Simulation summary

Task: estimate the PET-OMAD-S (machine-learned potential) result for Sc [Fm-3m].
Answer: longitudinal wave velocity of the polycrystalline aggregate 5.064 km/s, speed of sound (shear waves, polycrystal) 2.754 km/s and Debye temperature ΘD from the average sound velocity 319.0 K
In the lab, Sc (P63/mmc) shows a longitudinal speed of sound of 5.57 km/s, a transverse speed of sound of 3.07 km/s and a Debye temperature of 345 K (calorimetric).

Task: estimate the PBEsol result for LaIn3 [Pm-3m, No. 221].
Answer: longitudinal wave velocity of the polycrystalline aggregate 3.676 km/s, speed of sound (shear waves, polycrystal) 2.081 km/s and Debye temperature ΘD from the average sound velocity 233.0 K
Experimentally, LaIn3 (Pm-3m) has a Debye temperature of 168.5 K (calorimetric, from lattice specific heat above 20 K).

Task: estimate the MACE-MPA-0 (machine-learned potential) result for B2 GaRu.
Answer: longitudinal wave velocity of the polycrystalline aggregate 5.494 km/s, speed of sound (shear waves, polycrystal) 2.934 km/s and Debye temperature ΘD from the average sound velocity 404.6 K

Q: What does PBE+D3(BJ) give for zinc-blende HgSe [F-43m]?
A: The longitudinal wave velocity of the polycrystalline aggregate is 2.871 km/s, the speed of sound (shear waves, polycrystal) is 1.257 km/s and the Debye temperature ΘD from the average sound velocity is 136.9 K.
Measurements on it find a Debye temperature of 151 K (zincblende, from elastic constants, low-temperature limit).

Task: estimate the rigid-ion Morse (force field) result for MgTiO3 [Pm-3m, No. 221].
Answer: longitudinal wave velocity of the polycrystalline aggregate 9.269 km/s, speed of sound (shear waves, polycrystal) 5.345 km/s and Debye temperature ΘD from the average sound velocity 792.8 K
In the lab, MgTiO3 (R-3) shows a Debye temperature of 687 K (from elastic constants, from the density and sound velocities measured by Liebermann). In the lab, MgTiO3 (ilmenite structure, R-3) shows a longitudinal speed of sound of 8.38 km/s (polycrystal) and a transverse speed of sound of 4.49 km/s (polycrystal).

Q: What does CHGNet 0.3.0 (machine-learned potential) give for Rh?
A: The longitudinal wave velocity of the polycrystalline aggregate is 5.001 km/s, the speed of sound (shear waves, polycrystal) is 2.154 km/s and the Debye temperature ΘD from the average sound velocity is 299.0 K.
In the lab, it shows a longitudinal speed of sound of 6.194 km/s (298 K), a transverse speed of sound of 3470 m/s and a Debye temperature of 478 K (from elastic constants).

Task: estimate the MEAM (force field) result for L12 MnNi3 [Pm-3m, No. 221].
Answer: longitudinal wave velocity of the polycrystalline aggregate 5.638 km/s, speed of sound (shear waves, polycrystal) 2.895 km/s and Debye temperature ΘD from the average sound velocity 430.4 K

Task: estimate the PET-OMat-S (machine-learned potential) result for cubic Laves phase LuAl2 [Fd-3m, No. 227].
Answer: longitudinal wave velocity of the polycrystalline aggregate 5.053 km/s, speed of sound (shear waves, polycrystal) 3.114 km/s and Debye temperature ΘD from the average sound velocity 380.5 K
Experimentally, it has a Debye temperature of 384 K (calorimetric, low-temperature heat capacity).

Task: estimate the MACE-MPA-0 (machine-learned potential) result for Mg7Ti [Fm-3m].
Answer: longitudinal wave velocity of the polycrystalline aggregate 5.654 km/s, speed of sound (shear waves, polycrystal) 2.942 km/s and Debye temperature ΘD from the average sound velocity 350.2 K

Q: What does PET-OMat-S (machine-learned potential) give for AuCu3-type ScIn3 [Pm-3m]?
A: The longitudinal wave velocity of the polycrystalline aggregate is 3.358 km/s, the speed of sound (shear waves, polycrystal) is 1.605 km/s and the Debye temperature ΘD from the average sound velocity is 187.6 K.

Q: What does SevenNet-0 (machine-learned potential) give for Ag2VNbO6 [Fm-3m, No. 225]?
A: The longitudinal wave velocity of the polycrystalline aggregate is 6.367 km/s, the speed of sound (shear waves, polycrystal) is 2.954 km/s and the Debye temperature ΘD from the average sound velocity is 431.7 K.

Q: What does r2SCAN give for WZ GaAs?
A: The longitudinal wave velocity of the polycrystalline aggregate is 5.055 km/s, the speed of sound (shear waves, polycrystal) is 2.988 km/s and the Debye temperature ΘD from the average sound velocity is 347.8 K.
As measured, GaAs (F-43m) has a longitudinal speed of sound of 5.24 km/s, a transverse speed of sound of 3.35 km/s (single crystal, 300 K, piezoelectrically active shear mode) and a Debye temperature of 358 K (single crystal, 200 K, calorimetric).